First-principles data

r2SCAN predicts that corundum-type V2O3 (R-3c) has a volume per atom of 9.9 Å³ per atom. In the lab, it shows a volume of 9.86 Å³/atom (diffraction). r2SCAN predicts that Na7NbSiSe8 (P1) has a calculated lowest direct bandgap of 1.98 eV. r2SCAN predicts that CeThAsP (I41md) has a volume per atom of 26.6 Å³ per atom. r²SCAN+rVV10 predicts that Na2(OH)2·3H2O (Cm) has a volume per atom of 8.3 Å³ per atom. PBEsol gives Sm5NiBi3 (P63/mcm) a PBEsol band gap excluding f states (at the Hubbard-I valence) of 0.0 eV. PBE predicts that VCrB (Cmcm) has a bulk modulus B of 264 GPa. r²SCAN+rVV10 gives Hg2TeCl2 (P21/m) a volume per atom of 29.2 Å³ per atom. PBE predicts that KVO2 (I-42d) has a crystallographic density D_x of 3.15 g/cm3, a formation energy ΔE_cp relative to the most competing phases of 168 meV atom⁻¹, a cohesive energy of the solid of 5.07 eV per atom and a total DOS at the Fermi energy of 0.23 per eV per atom.